Simulation summary

We ran PET-OMAD-S (machine-learned potential) on famatinite-type Cu₃AsSe₄ (+0.8% [001] uniaxial strain) (remark: without LO-TO splitting) and found that its highest-frequency Γ mode without LO–TO splitting is 224 cm^-1.
We ran SOGGA on IrPdCuGa (F-43m) (-1% biaxial strain in the (001) plane) (remark: without LO-TO splitting) and found that its highest-frequency Γ mode without LO–TO splitting is 229 cm^-1.
We ran HSE06 on TaTi2Ru3 (P4/mmm) (remark: without LO-TO splitting) and found that its highest-frequency Γ mode without LO–TO splitting is 338 cm^-1.
When ordered GaTe₀.₅S₀.₅ (R3m) is calculated with r2SCAN (remark: without LO-TO splitting), the highest-frequency Γ mode without LO–TO splitting is 210 cm^-1.
We ran r2SCAN on white tin (elemental tin) (+0.5% [100] uniaxial strain) (remark: without LO-TO splitting) and found that its highest-frequency Γ mode without LO–TO splitting is 126 cm^-1. Measurements on unstrained Sn (beta-Sn, body-centred tetragonal, I41/amd) find a highest zone-centre phonon of 125.1 cm⁻¹ (300 K, Raman scattering).
When Ba₃AsCl₃ (Pm3̄m) is calculated with PBEsol (remark: without LO-TO splitting), the highest-frequency Γ mode without LO–TO splitting is 133 cm^-1.
When Pb₂HfTiO₆ (Imm2) is calculated with r2SCAN (remark: without LO-TO splitting), the highest-frequency Γ mode without LO–TO splitting is 797 cm^-1.
When CuGaSnTe₄ (I4̄) (lattice fixed to that of CuAlSnTe₄) is calculated with MACE-MPA-0 (machine-learned potential) (remark: without LO-TO splitting), the highest-frequency Γ mode without LO–TO splitting is 182 cm^-1.
We ran r2SCAN on MoPd₃ (Pmmn) (remark: without LO-TO splitting) and found that its highest-frequency Γ mode without LO–TO splitting is 230 cm^-1.
When MgYNO (P4/mmm) is calculated with MACE-MPA-0 (machine-learned potential) (remark: without LO-TO splitting), the highest-frequency Γ mode without LO–TO splitting is 510 cm^-1.
When ZnGa2SnN4 (I-4) is calculated with LDA (remark: without LO-TO splitting), the highest-frequency Γ mode without LO–TO splitting is 666 cm^-1.
When Nb₇Ir (I4/mmm) is calculated with PET-OMat-S (machine-learned potential) (remark: without LO-TO splitting), the highest-frequency Γ mode without LO–TO splitting is 236 cm^-1.
When Ti₂SSe₂Te (P3m1) is calculated with rVV10 (remark: without LO-TO splitting), the highest-frequency Γ mode without LO–TO splitting is 334 cm^-1.
We ran r2SCAN on Sr₂TaNO₃ (Cmcm) (remark: without LO-TO splitting) and found that its highest-frequency Γ mode without LO–TO splitting is 994 cm^-1.
When Ba₂TaO₄ (I4/mmm) (at a pressure of 6 GPa) is calculated with PBEsol (remark: without LO-TO splitting), the highest-frequency Γ mode without LO–TO splitting is 610 cm^-1.
When HfTiNbN3 (I4mm) (at 1.5 GPa) is calculated with SevenNet-0 (machine-learned potential) (remark: without LO-TO splitting), the highest-frequency Γ mode without LO–TO splitting is 634 cm^-1.